- Na (Im-3m): PBE+D3(BJ) bulk modulus B 9 GPa [measured: bulk modulus 6.3 GPa (293 K)]
- L12 Ir3Ta (Pm-3m): r²SCAN bulk modulus B 352 GPa
- tetragonal Fe3Ti (P4/mmm): PET-OMat-S (machine-learned potential) bulk modulus B 147 GPa
- hexagonal NbAs (P-6m2): GGA-PBE bulk modulus B 160 GPa [measured: NbAs (tetragonal, I41md): bulk modulus 179.6 GPa (powder, 300 K, high-pressure XRD)]